DFT results

Mg2AsN3 (Cmc2_1) by DFT (PBEsol) => volume per atom 12.0 Å³ per atom
cadmium hafnium nitride (CdHfN2) (R-3m), +1.6% isotropic strain within the (0001) plane by r2SCAN meta-GGA => volume per atom 12.9 Å³ per atom
scandium aluminum nitride (ScAlN2) (I4_1/amd), +0.75% isotropic strain within the (001) plane by PET-OMAD-S (machine-learned potential) => volume per atom 10.0 Å³ per atom
ScCuIn (P63/mmc) by r2SCAN meta-GGA => volume per atom 18.7 Å³ per atom
intermetallic Ti4NbCo5 (P4/mmm), at 1.5 GPa by SevenNet-0 (machine-learned potential) => volume per atom 13.3 Å³ per atom
potassium tin arsenide (KSnAs) (P3m1) by r2SCAN meta-GGA => volume per atom 31.9 Å³ per atom [experiment: KSnAs (P63mc): volume = 31.21 Å³/atom (diffraction)]
intermetallic Ta5Ru (Cmmm), under uniaxial strain of +4.5% in the [100] direction by DFT (PBEsol) => volume per atom 17.1 Å³ per atom
TaRuPtCu (Pmmm) by MACE-MPA-0 (machine-learned potential) => volume per atom 14.5 Å³ per atom
Al5P2AsSb2 (I-4m2) by r2SCAN meta-GGA => volume per atom 24.3 Å³ per atom
intermetallic Ta4NiCo (I422), under uniaxial strain of +1.5% in the [001] direction by BEEF-vdW => volume per atom 15.8 Å³ per atom
full-Heusler Co2MnGa, under uniaxial strain of +1.6% in the [110] direction by r2SCAN meta-GGA => volume per atom 11.5 Å³ per atom
cesium potassium chloride (CsK4Cl5) (Immm) by r²SCAN+D4 => volume per atom 33.3 Å³ per atom
Al2NP (P3m1), +0.8% isotropic strain within the (11-20) plane by HSEsol => volume per atom 14.9 Å³ per atom
iron cobalt germanide (Fe2CoGe) (P4/mmm) by DFT (PBEsol) => volume per atom 11.3 Å³ per atom
Be2Si2AsP3 (C2) by DFT (PBEsol) => volume per atom 17.0 Å³ per atom
indium aluminum phosphide (In3Al4P7) (R3m), under uniaxial strain of +3.6% in the [1-100] direction by DFT (PBEsol) => volume per atom 22.8 Å³ per atom